DFT results

| Formula | Space group | System | Method | Remark | Result | experiment |
|---|---|---|---|---|---|---|
| intermetallic Ti2Ru5Ir | Amm2, No. 38 | - | PET-MAD-S 1.6 (machine-learned potential) | - | lowest optical phonon at the zone centre (negative if imaginary) 90.09 cm⁻¹ | - |
| In3P2As | Pmm2, No. 25 | - | PET-OMAD-S (machine-learned potential) | without LO-TO splitting | top optical phonon 328 cm-1 | - |
| Pb5S2Se2Te | R3m, No. 160 | uniaxial [0001] strain of -1% | DFT-r2SCAN | - | energy relative to the unstrained cell 0.447 meV/atom; uniaxial stress, positive in tension -0.481 GPa | - |
| CdZn4S4Se | I-4m2, No. 119 | - | DFT-r2SCAN | - | lattice constant a 3.905 Å; lattice constant c 27.88 Å; density 4.539 g/cm³; mean distance to the nearest neighbour 2.374 Å | - |
| yttrium indium gallium nitride Y2In2GaN5 | R-3m, No. 166 | (10-10) in-plane biaxial strain of -1.5% | r2SCANh | - | volume 12 Å³/atom | - |
| kotulskite (PdTe) | - | - | PET-OMat-S (machine-learned potential) | without LO-TO splitting | top optical phonon 168 cm-1 | - |
| hafnium palladium silicide HfPdSi | C2/m, No. 12 | - | DFT-r2SCAN | - | volume 16 Å³/atom | HfPdSi (Pnma): volume = 16.05 Å³/atom (diffraction) |
| tantalum carbide Ta6C5 | C2/m, No. 12 | - | DFT-r2SCAN | - | density of states within about 0.4 eV of the Fermi level 0.306 states/eV per atom | - |
| Ge2SeS | Cm, No. 8 | - | DFT (LDA) | doubtful: it includes the strain energy of another functional's geometry | energy of mixing from GeSe and GeS in the R-3m structure 1.246 meV/atom | - |
| CdAlSbSe | R3m, No. 160 | biaxially strained by -3% in the (0001) plane, cell otherwise fixed | DFT-HSE06 | - | theoretical smallest direct gap 1.276 eV; energy relative to the unstrained cell 21.55 meV/atom; mean in-plane stress, positive in tension -4.222 GPa | - |
| NaInF2Cl2 | P4/mmm, No. 123 | - | DFT-r2SCAN | - | energy of formation -2.2 eV/atom | - |
| CdHg4Se4Te | Imm2, No. 44 | - | DFT-HSE06 | - | volume 31 Å³/atom | - |
| magnesium zinc oxide Mg3ZnO4 | P3m1, No. 156 | biaxially strained by +1.5% in the (0001) plane, cell otherwise fixed | DFT-HSE06 | - | theoretical smallest direct gap 3.771 eV | - |
| Cd3STe2 | Imm2 | -2% biaxial strain in the (001) plane | DFT-PBEsol | without LO-TO splitting | top optical phonon 268 cm-1 | - |
| W2O2I7Br | P1, No. 1 | - | DFT-HSE06 | doubtful: it includes the strain energy of another functional's geometry | energy of mixing from WOBr4 and WOI4 in the I4 structure -0.167 meV/atom | - |
| tin lead oxide SnPb3O6 | R3, No. 146 | - | DFT-r2SCAN | doubtful: the cell and its end members may not have kept one structure | energy of mixing from Pb2O3 and Sn2O3 in the R-3 structure 132.3 meV/atom | - |
| HgAlAsSe | R3m | - | DFT-PBEsol | - | energy of formation -0.3 eV/atom | - |
| SnHg2ZnTe4 | P-4m2 | - | DFT-r2SCAN | - | volume 36 Å³/atom | - |
| Zn3S2Se | R3m, No. 160 | (0001) in-plane biaxial strain of +1.5% | DFT-PBEsol | - | energy relative to the unstrained cell 3.269 meV/atom; mean in-plane stress, positive in tension 2.125 GPa | - |
| CuGePSe | R3m, No. 160 | using the CuGePS cell parameters | DFT-PBEsol | - | density of states within about 0.2 eV of the Fermi level 0.167 states/eV per atom; mean Fermi velocity 4.299 10⁵ m/s | - |
| BaSeSO6 | R3, No. 146 | - | optB86b-vdW | - | hole mass (harmonic mean over directions) 2.098 m_e | - |
| K2Be2PAs | P-6m2, No. 187 | - | DFT (LDA) | - | theoretical smallest direct gap 0.768 eV | - |
| RuPt | P-3m1 | - | DFT-PBEsol | - | density of states within about 0.2 eV of the Fermi level 1.279 states/eV per atom; mean Fermi velocity 3.952 10⁵ m/s; Drude plasma energy (mean over directions) 7.137 eV; Drude plasma energy (in the basal plane) 7.706 eV; Drude plasma energy (along c) 5.835 eV; resistivity times mean free path, ρλ (mean over directions) 4.997 10⁻¹⁶ Ω m² | - |
| intermetallic HfAuAl | P63/mmc, No. 194 | using the NbAuAl cell parameters | DFT (LDA) | - | density of states within about 0.2 eV of the Fermi level 0.736 states/eV per atom | - |
| strontium gallium telluride SrGa2Te4 | I422, No. 97 | - | DFT-r2SCAN | - | theoretical band gap 0.7 eV | SrGa2Te4 (I4/mcm): band gap = 0.93 eV (powder, 295 K, diffuse reflectance) |
| Fe3RuCu2Al6 | I4mm | - | rVV10+SOC | - | theoretical band gap 0.0 eV | - |
| intermetallic AgAl3 | P4/nmm, No. 129 | - | DFT (LDA) | doubtful: the k-mesh, or the interpolation on it, may be too coarse | density of states within about 0.2 eV of the Fermi level 0.309 states/eV per atom | - |
| L12 AuTi3 | - | - | HISS | - | volume 17 Å³/atom | volume = 17.83 Å³/atom (diffraction) |
| YSF | Pnma, No. 62 | (001) in-plane biaxial strain of -2% | TASK | - | theoretical smallest direct gap 4.671 eV | - |
| intermetallic CaZnAgIn | F-43m, No. 216 | using the CaAuAgIn cell parameters | DFT-r2SCAN | - | mean distance to the nearest neighbour 3.023 Å; mean distance from the Zn site to its 8 nearest neighbours 3.023 Å | - |
| intermetallic MgZrRhZn | F-43m, No. 216 | - | DFT-PBEsol | - | bulk modulus 125 GPa | - |
| Sr3NF3 | Pm-3m | - | DFT-PBEsol | - | energy of formation -2.7 eV/atom | - |